{"formula": "ordered InSb0.75P0.25", "sg": "P-43m, No. 215", "xc": "r²SCAN", "Vickers hardness (empirical estimate) [GPa]": 3.739, "longitudinal speed of sound in a polycrystal [km/s]": 3.882, "transverse speed of sound in a polycrystal [km/s]": 2.134, "elastic Debye temperature [K]": 221.5}
{"formula": "CsPbBrCl2", "sg": "P4/mmm", "case": "+1.5% uniaxial strain along [001]", "xc": "LDA (VWN)", "calculated smallest direct gap [eV]": 1.453, "observed": "unstrained CsPbBrCl2 (alloy, Pnma): band gap 2.88 eV"}